C11H24N2O4 (P1): calculated and measured properties

Volume. Calculations give 7.67 Å³/atom with r2SCAN+rVV10. Measurements give 8.18 Å³/atom (150 K, diffraction).